Q: What does MEAM (force field) give for L12 Ni3Mn (space group No. 221)?
A: The volume per atom is 11.3 Å^3/atom.
Experimentally, Ni3Mn (Pm-3m) has a volume of 11.60 Å³/atom (diffraction).